| formula | symmetry | case | method | remark | result | observed |
|---|---|---|---|---|---|---|
| stannite-type Cu$_2$HgSe$_4$Sn | - | $\mathrm{Ru_{Cu}}$ defect, 1 of 8 replaced | DFT (PBEsol) | - | substitution energy E$_{sub}$ 1.93 eV | - |
| orthorhombic Co$_2$NiO$_4$ | Imma, no. 74 | $\mathrm{Mn_{Co}}$ defect (6-fold site), 1 of 8 replaced | HSE06 hybrid DFT | - | M$_{tot}$ per cell 20 μB; maximum spin magnetic moment on a single atom 2.841 μB | - |
| Cu2MnSiS4 | I-42m | - | DD-r²SCANH | - | maximum spin magnetic moment on a single atom 4.471 μB | Cu2MnSiS4 (Pmn21): ordered moment = 4.1 μB (for Mn, give or take 0.1, at 2 K, by neutron diffraction, on a powder) |
| Ba2SrCa | F-43m | Sc substituting for Ca, 1 in 8 | r2SCAN meta-GGA | - | unit-cell parameter a 9.580 Å; average nearest-neighbor distance at the 8-coordinate dopant site 3.959 Å; ΔV$_{atom}$/V$_{atom}$ -1.994 % | - |
| tetragonal Al$_4$Rh$_5$Zr | P4/mmm, no. 123 | - | DFT (PBEsol) | - | D(E) averaged from about 0.2 eV below to about 0.2 eV above E$_F$ 0.343 states/eV per atom; G$_H$ 100.8 GPa; aggregate Young's modulus Y (VRH) 259.7 GPa; stiffness matrix element C11 343.1 GPa; stiffness matrix element C12 125.9 GPa; stiffness matrix element C13 140.8 GPa | - |
| hexagonal Ga$_2$Mg$_6$Pt | P$\bar{6}$2m, no. 189 | - | PET-OMat-S (machine-learned potential) | - | G$_H$ 29.05 GPa; aggregate Young's modulus Y (VRH) 73.82 GPa; stiffness matrix element C11 108.6 GPa; stiffness matrix element C12 39.97 GPa; stiffness matrix element C13 32.29 GPa; stiffness matrix element C33 70.04 GPa | - |
| tetragonal FMnO$_3$Sr$_2$ | P4/nmm, no. 129 | $\mathrm{K_{Sr}}$ defect (next to 5 F and 4 O), 25% K-doped | DFT-LDA | not the ground state | D(E) averaged from about 0.4 eV below to about 0.4 eV above E$_F$ 0.190 states/eV per atom; spin polarization near E$_F$ 38.02 %; M$_{tot}$ per cell 6.834 μB; maximum spin magnetic moment on a single atom 3.041 μB | - |
| orthorhombic Ge$_3$Si$_{13}$ | Pmm2, no. 25 | - | DFT-LDA | - | calculated largest energy gap near the Fermi level 0.385 eV; calculated HOMO-LUMO gap 0.385 eV | - |
| Ni7PtCu | Fmm2 | - | PBEsol+DMFT | - | maximum long-time d-shell magnetic moment in the paramagnetic phase 0.351 μB; largest instantaneous d-shell moment m$_{inst}$ 1.043 μB; quasiparticle mass enhancement factor m*/m$_b$ 2.226 | - |
| orthorhombic PbSn$_3$Ti$_{12}$ | Imm2, no. 44 | - | HSE06 hybrid DFT | - | D(E) averaged from about 0.4 eV below to about 0.4 eV above E$_F$ 0.722 states/eV per atom | - |
| orthorhombic B$_2$NP (100) | Pmn2$_1$, no. 31 | d$_{slab}$ = 7.2 Å | HISS | - | ionization potential (IP) 6.48 eV | - |
| rhombohedral Co$_4$Ga$_3$Mg | R$\bar{3}$m, no. 166 | - | DFT-LDA | - | D(E) averaged from about 0.2 eV below to about 0.2 eV above E$_F$ 0.346 states/eV per atom | - |